Calculated properties

With MS-PBEl, we obtain for a Li substitutional on Zr in zircon (ZrSiO₄) (substituted fraction x = 1/6) a total spin moment m_s of the cell of 3.001 μ_B and a largest on-site spin moment of 0.331 μ_B.
Calculations on the (001) surface plane of In₃Au₆Sb₂ (space group P2₁/c, monoclinic) (film 9.8 angstroms in thickness) with PBEsol (remark: doubtful: the cells may differ in a second way, such as a distortion that only some of them made, so their differences needn't come from the stated change) yield a surface energy per unit area of 0.5 J/m².
Calculations on InTlSrBaI₆ (space group R3, rhombohedral) with PBEsol yield a formation energy per atom of -1.4 eV/atom.
With PBEsol, we obtain for a neutral Ru-on-Pd antisite in PdRuSi₄ (space group R3̄m, rhombohedral) (24-atom host supercell) a density of electronic states g(E) within roughly 0.4 eV on either side of the Fermi level of 0.463 states/eV per atom.
Calculations on UAsS (space group P4/nmm) with PBEsol+SOC (remark: doubtful: the cells may be in different spin or electronic states, so their differences needn't come from the stated change) yield a magnetization M of 0.5 μ_B/atom. When it is measured, the saturation moment per atom is 0.39 μB (4.2 K, spontaneous moment from easy-axis magnetisation).
With PBEsol, we obtain for PtIr₆Fe (space group P4/mmm, tetragonal) a density of electronic states g(E) within roughly 0.4 eV on either side of the Fermi level of 1.164 states/eV per atom, a spin polarization P close to the Fermi level of 14.36 % and a largest on-site spin moment of 2.061 μ_B.
Calculations on Ir substituting for Rh (next to 12 Rh) in Rh3Pd (space group P4/mmm) (1 in 24) with mBEEF (remark: doubtful: it includes the strain energy of another functional's geometry) yield a ΔE_sub of -0.2 eV.
With PBEsol+DMFT, we obtain for thortveitite-type Mn₂As₂O₇ (remark: not the ground state) a long-time d-shell moment in the paramagnet (maximum over sites) of 4.866 μ_B and a maximum short-time (τ = 0) d-shell moment of 4.880 μ_B.
Calculations on a Cl substitutional on Se (site 1 of 3) in La₈Ge₃Se₅ (space group R3̄m, rhombohedral) (substituted fraction x = 1/10) with SevenNet-l3i5 (machine-learned potential) yield a ΔE_sub of 0.4 eV.
With r2SCAN, we obtain for an Ir substitutional on Pt (next to 6 Fe, 6 Mn, 1 Pd and 1 Pt) in PdPt₂Fe₆Mn₃ (space group Pmm2, orthorhombic) (substituted fraction x = 1/4) a ΔE_sub of 0.6 eV.
With r2SCAN, we obtain for a neutral O vacancy defect (site 2 of 4) in Ru₃Ba₂O₁₀ (space group P1̄, triclinic) (30-atom host supercell) an average outward displacement of the defect's nearest neighbors of 0.399 Å and a maximum atomic displacement in the host lattice of 0.400 Å.
With rev-vdW-DF2, we obtain for Al₃RhS₆ (space group R3̄, rhombohedral) a hole conductivity effective mass (directional harmonic mean) of 2.300 mₑ.